First-principles data

YMnO3 (P63cm); BLYP; calculated band gap E_g 0.55 eV; vs experiment: optical gap = 1.35 eV (powder, absorption edge)
rock-salt YbS (Fm-3m); optB88-vdW; lattice parameter along the a axis 5.565 angstrom; vs experiment: a = 5.68 Å
Nd3Ni13B2 (P6/mmm); r2SCAN+rVV10 (remark: 4f moments left out); Ni spin moment 0.48 μ_B
alpha-WB (I4₁/amd); revPBE+D3; elastic tensor component C33 634 GPa; elastic tensor component C44 254 GPa; elastic tensor component C66 287 GPa